Calculated properties

[DFT (r2SCAN)] brannerite CdV₂O₆: average vibrational frequency of the cadmium atoms = 123 cm-1, average vibrational frequency of the vanadium atoms = 367 cm-1, average vibrational frequency of the oxygen atoms = 440 cm-1
[r2SCAN with spin–orbit coupling] Ba2ZnSbP (space group P21/m) (remark: The undoped crystal's own electrons and holes change the coefficient by 10 μV/K or more up to 10¹⁸ per cm³ at 600 K and up to 10¹⁹ at 900 K, and the second set's often at heavier doping and lower temperature too. Those values hang on the gap, and on giving electrons and holes the same relaxation time. r2SCAN usually makes a gap too narrow. HSE06 gives these bands a gap of 0.92 eV): S_undoped(600 K) with DOS scattering = 512 μV K⁻¹, S_undoped(900 K) with DOS scattering = 346 μV K⁻¹
[DFT (r2SCAN)] InNbF₆ (space group Fm3̄m): convex hull distance ΔE_hull = 32 meV atom⁻¹, E_coh = 4.76 eV/atom, mass per unit volume = 2.61 g/cm^3
[r2SCAN+rVV10 and r2SCAN] C₇H₃KN₂O₆ (space group C2/c): frequency of the strongest IR mode = 1337 cm-1, IR intensity of the most intense mode = 1079 km/mol, IR intensity summed over all modes = 4971 km/mol, frequency of the highest polar LO mode = 3220 cm-1
[HSE06 with spin–orbit coupling] Sr₂Ti₃O₈ (space group C2/m), mobile holes (h⁺): Seebeck coefficient at 900 K and a carrier concentration of 1e+18 cm⁻³ = 840 μV K⁻¹, Seebeck coefficient at 900 K and a carrier concentration of 1e+19 cm⁻³ = 641 μV K⁻¹, Seebeck coefficient at 900 K and a carrier concentration of 1e+20 cm⁻³ = 443 μV K⁻¹, Seebeck coefficient at 900 K and a carrier concentration of 1e+21 cm⁻³ = 250 μV K⁻¹
[DFT (r2SCAN)] Rb₂CaH₄ (space group I4/mmm): 298 K rms displacement ⟨u_c²⟩^(1/2) of rubidium atoms = 0.147 Å, rms thermal displacement of Rb atoms normal to the c axis at 298 K = 0.163 Å, 298 K rms displacement ⟨u_c²⟩^(1/2) of calcium atoms = 0.127 Å, rms thermal displacement of Ca atoms normal to the c axis at 298 K = 0.109 Å, 298 K rms displacement ⟨u_c²⟩^(1/2) of hydrogen atoms = 0.206 Å, rms thermal displacement of H atoms normal to the c axis at 298 K = 0.215 Å
[r2SCAN+U] AlMoO3 (space group P21/m), at 300 K: phonon thermal conductivity along the a axis = 27 W/m-K, phonon thermal conductivity along b = 44 W/m-K, lattice part of the thermal conductivity along c = 17 W/m-K
[DFT (r2SCAN)] NiAs-type NbS: shortest Nb–S distance = 2.52 Å
[HSE06 with spin–orbit coupling] BaTeF6 (space group Fdd2), electrons: Seebeck coefficient at 600 K and a carrier concentration of 1e+18 cm⁻³ = -717 μV K⁻¹, Seebeck coefficient at 600 K and a carrier concentration of 1e+19 cm⁻³ = -519 μV K⁻¹, Seebeck coefficient at 600 K and a carrier concentration of 1e+20 cm⁻³ = -320 μV K⁻¹, Seebeck coefficient at 600 K and a carrier concentration of 1e+21 cm⁻³ = -123 μV K⁻¹
[r2SCAN+U] CrSbO₅ (space group C2/c), at a temperature of 300 K: lattice thermal conductivity κ_L = 9.5 W/m-K, isotope-pure lattice thermal conductivity (LTC) = 9.5 W/m-K, κ_ph with boundary scattering for 100 nm grains = 6.1 W/m-K, lattice component of thermal diffusivity = 4.4 mm²/s, constant-volume heat capacity = 2.16 MJ/(m³ K), anharmonic phonon linewidth as a percentage of phonon frequency (weighted by heat capacity) = 1.7
[DFT (r2SCAN)] BaSrAl₄O₈ (space group Imm2): rms vibrational amplitude of Ba in the a direction at 298 K = 0.089 Å, square root of the b-axis mean-square displacement of Ba at 298 K = 0.088 Å, 298 K rms displacement ⟨u_c²⟩^(1/2) of barium atoms = 0.119 Å, rms vibrational amplitude of Sr in the a direction at 298 K = 0.082 Å, square root of the b-axis mean-square displacement of Sr at 298 K = 0.080 Å, 298 K rms displacement ⟨u_c²⟩^(1/2) of strontium atoms = 0.083 Å
[PBEsol with spin–orbit coupling] Sc4RhIr2 (space group R-3m): maximum phonon energy = 39 meV
[DFT (r2SCAN)] Zn₂Ge₂AsP₃ (space group C2) (remark: signs depend on the cell's orientation): Pockels tensor component r12 = -2.22 pm/V, Pockels tensor component r61 = -2.19 pm/V, Pockels tensor component r32 = 2.11 pm/V, Pockels tensor component r43 = 2.08 pm/V, Pockels tensor component r41 = 1.87 pm/V, Pockels tensor component r52 = 1.82 pm/V
[DFT (r2SCAN)] CaTeO₃ (space group P2₁), at a temperature of 300 K: lattice thermal conductivity κ_L = 1.0 W/m-K, isotope-pure lattice thermal conductivity (LTC) = 1.0 W/m-K, κ_ph with boundary scattering for 100 nm grains = 0.88 W/m-K, lattice component of thermal diffusivity = 0.54 mm²/s, constant-volume heat capacity = 1.92 MJ/(m³ K), anharmonic phonon linewidth as a percentage of phonon frequency (weighted by heat capacity) = 6.3
[HSE06 with spin–orbit coupling] CuRhO₂ (space group P6₃/mmc), mobile holes (h⁺): maximum power factor per unit relaxation time (PF/τ) at 300 K = 24 ×10¹⁰ W/(m K² s), maximum power factor per unit relaxation time (PF/τ) at 600 K = 55 ×10¹⁰ W/(m K² s), maximum power factor per unit relaxation time (PF/τ) at 900 K = 76 ×10¹⁰ W/(m K² s)
[HSE06 with spin–orbit coupling] CaZnOSe (space group P6₃mc), mobile holes (h⁺): maximum S²σ/τ at 300 K for abs(S) ≥ 100 μV/K = 4.6 ×10¹⁰ W/(m K² s), maximum S²σ/τ at 600 K for abs(S) ≥ 100 μV/K = 16 ×10¹⁰ W/(m K² s)
[DFT (r2SCAN)] OsSbSe (space group P21/c): electronic dielectric constant = 16.9, ionic dielectric constant = 8.01, index of refraction = 4.11, birefringence = 0.256, normal-incidence reflectance below the band gap = 0.370, α_e = 12.1 Å³ per formula unit
[DFT (r2SCAN)] BaHf(BO₃)₂ (space group R3̄c): average vibrational frequency of the barium atoms = 89 cm-1, average vibrational frequency of the hafnium atoms = 159 cm-1, average vibrational frequency of the boron atoms = 907 cm-1, average vibrational frequency of the oxygen atoms = 484 cm-1
[r2SCAN+U] Cu2FeAlO4 (space group P-3m1): vibrational free energy at 50 K = 68 meV atom⁻¹, vibrational free energy at 100 K = 67 meV atom⁻¹, vibrational free energy at 200 K = 58 meV atom⁻¹, vibrational free energy at 298 K = 42 meV atom⁻¹, vibrational free energy at 600 K = -43 meV atom⁻¹, vibrational free energy at 1000 K = -211 meV atom⁻¹
[r2SCAN with spin–orbit coupling] CaAl2Ge2 (space group P-3m1), electrons (remark: The undoped crystal's own electrons and holes change the coefficient by 10 μV/K or more up to 10²⁰ per cm³ at 300 K, up to 10²⁰ at 600 K and up to 10²⁰ at 900 K, and the second set's often at heavier doping and lower temperature too. Those values hang on the overlap, and on giving electrons and holes the same relaxation time. r2SCAN can close a real gap. HSE06 gives these bands no gap): maximum S²σ/τ at 900 K for abs(S) ≥ 100 μV/K = 61 ×10¹⁰ W/(m K² s)
[HSE06 with spin–orbit coupling] CaAl2O4 (space group P21/c), electrons: Seebeck coefficient at 900 K and a carrier concentration of 1e+18 cm⁻³ = -528 μV K⁻¹, Seebeck coefficient at 900 K and a carrier concentration of 1e+19 cm⁻³ = -331 μV K⁻¹, Seebeck coefficient at 900 K and a carrier concentration of 1e+20 cm⁻³ = -152 μV K⁻¹
[DFT (r2SCAN)] NiAs-type CrTe (space group P6₃/mmc): average linear thermal expansion coefficient at 300 K = 16.0 ×10⁻⁶ K⁻¹, mean linear CTE at 300 K (full QHA) = 17.6 ×10⁻⁶ K⁻¹, electronic contribution to the CTE = 0.1 ×10⁻⁶ K⁻¹, mean Gruneisen coefficient γ(300 K) = 1.79, rate of pressure rise with temperature at constant volume at 300 K = 3.1 MPa/K, zero-point volume expansion = 0.45 % of volume; vs measured: linear thermal expansion coefficient = -9.6 10⁻⁶/K (280 to 340 K, variable-temperature X-ray diffraction)
[DFT (r2SCAN)] Ta₃AlC₂ MAX phase: arithmetic mean of the phonon frequencies = 339 cm-1, Debye temperature from the first moment of the phonon density of states = 650 K, widest phononic band gap = 239 cm-1, zero-point energy = 63.0 meV atom⁻¹, constant-volume specific heat capacity at 298 K = 0.196 J/g·K
[DFT (r2SCAN)] Zr₅Sn₃P (space group P6₃/mcm) (remark: without LO-TO splitting): highest-frequency Γ mode without LO–TO splitting = 380 cm-1